DFT results

Formula, Space group, Theory, Net moment [μB per atom], expt.
Tl2PbCdTe4, "I-42m, No. 121", HSEsol, 0.00, -
CsSiCl3, "R3m, No. 160", r2SCAN+rVV10, 0.00, -
Sr2CrOsO6, "R-3, No. 148", PBE+U, 0.00, "saturation moment per atom 0.022 μB (polycrystal, 4.5 K, vibrating-sample magnetometry up to 35 T)"
TlSbF6, "R-3, No. 148", PBE, 0.00, -